Simulation summary

TaNbAsP [Pmm2, No. 25] (biaxially strained by -1.5% in the (001) plane) was studied in r²SCAN (remark: doubtful), where its near-Fermi-level density of states (DOS, window half-width ≈ 0.2 eV) equals 0.113 states/eV per atom.

Within PBE+D3(BJ), Ti2SSe3 [P3m1, No. 156] is found to have a formation energy of -1.20 eV/atom.

Within MACE-MPA-0 (machine-learned potential), Hf2VRh [I41/amd] is found to have a cell volume per atom of 17.6 Å³ per atom.

PbCaTi2O6 [P4/mmm] (at 1.5 GPa) was studied in GGA-PBE, where its dilatation ΔV/V equals -0.845 %.

Within MACE-MPA-0 (machine-learned potential), cubic NiAs2 is found to have a cell volume per atom of 16.0 Å³ per atom. Experimentally, it has a volume of 16.01 Å³/atom (diffraction).

AgBr [F-43m] was studied in PBE+D3(BJ) (remark: without LO-TO splitting), where its maximum zone-center phonon frequency (no LO-TO splitting) equals 113 1/cm. In experiments on AgBr (Fm-3m), the highest zone-centre phonon is 79 cm⁻¹ (290 K, far-infrared reflection).

PbCaF4 [R-3m, No. 166] was studied in PET-MAD-S 1.6 (machine-learned potential), where its formation energy equals -3.41 eV/atom.

CdTiBi2 [R3m, No. 160] was studied in PW91 (remark: doubtful: the gap is so narrow that the bands may be crossed or inverted), where its calculated band gap equals 0.06 eV.

Within GW (G0W0@PBE), NaSnN [P63mc, No. 186] (-1% [0001] uniaxial strain) is found to have a calculated minimum direct band gap of 1.865 eV.

Within PBE+U, Ag5HgVO6 [P-31c, No. 163] is found to have an a of 5.911 Å and a lattice parameter c of 12.31 Å.

Hg2SeTe [R3m] (on the lattice of Cd2SeTe) was studied in DFT-LDA (remark: without LO-TO splitting), where its maximum zone-center phonon frequency (no LO-TO splitting) equals 174 1/cm.

Within GLLB-SC, a sheet of SnGeSSe (+2% uniaxial strain along a shortest lattice vector, other dimensions held) is found to have a calculated minimum direct band gap of 1.844 eV.

WC2 [P6222, No. 180] was studied in GGA-PBE, where its cell volume per atom equals 9.0 Å³ per atom.

Within HSE, SiGe [P-3m1, No. 164] (biaxially strained by -1.2% in the (0001) plane) is found to have a calculated minimum direct band gap of 1.234 eV.

Within GGA-PBE, Ba3CdTa2O9 [P-3m1, No. 164] is found to have a cell volume per atom of 15.0 Å³ per atom.

Sr2MnSnO6 [I4/m, No. 87] was studied in PBEsol+U, where its maximum local spin moment equals 3.031 μ_B.

KPb2PF2 [P-6m2, No. 187] (pressure: 2 GPa) was studied in GGA-PBEsol, where its a equals 3.802 Å, its lattice parameter c equals 10.09 Å, its D_calc equals 6.864 g/cm³, its average nearest-neighbour interatomic distance equals 2.750 Å and its mean distance d_avg of the 6 nearest atoms from the F site equals 2.749 Å.

NbS2 [I41/amd, No. 141] was studied in GGA-PBE, where its formation energy equals -0.97 eV/atom. In the lab, NbS2 (phase not stated) shows a formation enthalpy of -356 kJ/mol (298.15 K).

Within PET-OMAD-S (machine-learned potential), HfZrNb3CN4 [Imm2, No. 44] (-3% biaxial strain parallel to (001), zero out-of-plane strain) is found to have an E(ε) − E(0) of 43.83 meV/atom and a mean in-plane normal stress in the tension-positive convention of -22.70 GPa.

Within GGA-PBE, a sheet of InTe is found to have a valence band maximum below the vacuum level of 5.43 eV.

Within r²SCAN, Cs-I (-0.8% [001] uniaxial strain) is found to have a near-Fermi-level density of states (DOS, window half-width ≈ 0.2 eV) of 1.181 states/eV per atom and an average electron speed at the Fermi level of 6.144 10⁵ m/s.

hexagonal ZnTe [P63mc, No. 186] (-1% [0001] uniaxial strain) was studied in HSE06@PBE, where its calculated minimum direct band gap equals 2.302 eV. When ZnTe (P63mc) is measured, the band gap is 2.3 eV (nanostructure, micro-photoluminescence of single nanowires at room temperature).

ZrV2Cu9 [R-3m, No. 166] was studied in GGA-PBE, where its cell volume per atom equals 13.6 Å³ per atom.

Within r²SCAN, Nb4AsP3 [Pmm2, No. 25] (biaxially strained by -2% in the (001) plane) is found to have a cell volume per atom of 16.0 Å³ per atom.

CuAsF4 [Cmmm, No. 65] (pressure: 9 GPa) was studied in GGA-PBE (remark: doubtful), where its near-Fermi-level density of states (DOS, window half-width ≈ 0.2 eV) equals 0.471 states/eV per atom.

Zn4SSeTe2 [P4/mmm, No. 123] was studied in GGA-PBE, where its near-Fermi-level density of states (DOS, window half-width ≈ 0.2 eV) equals 0.325 states/eV per atom.

YScAl2N4 [Fmmm, No. 69] was studied in r²SCAN (remark: doubtful: it includes the strain energy of another functional's geometry), where its energy measured from that of the Pmm2 ordering with an unlike-pair fraction of 46% equals 31.99 meV/atom.

Within SevenNet-l3i5 (machine-learned potential), WGeV [I4mm, No. 107] is found to have a Hill-averaged shear modulus G_H of 43.16 GPa, a Young's modulus (Voigt–Reuss–Hill average) of 119.5 GPa, an elastic stiffness constant C11 of 258.0 GPa, an elastic stiffness constant C12 of 205.0 GPa, an elastic stiffness constant C13 of 148.9 GPa and an elastic stiffness constant C33 of 158.9 GPa.

Within r²SCAN+rVV10, SnSiC2 [P-6m2] is found to have a B_0 of 80 GPa.

SrGa2 [P6/mmm, No. 191] (-4.5% [1-100] uniaxial strain) was studied in r²SCAN, where its near-Fermi-level density of states (DOS, window half-width ≈ 0.2 eV) equals 0.375 states/eV per atom, its average electron speed at the Fermi level equals 6.245 10⁵ m/s and its σ_uniaxial (tensile > 0) equals -6.171 GPa.

In3GaSb4 [P-43m, No. 215] was studied in MACE-MPA-0 (machine-learned potential), where its B_0 equals 43 GPa.

Mn2STe [R-3m, No. 166] was studied in PET-OMat-S (machine-learned potential), where its cell volume per atom equals 19.1 Å³ per atom.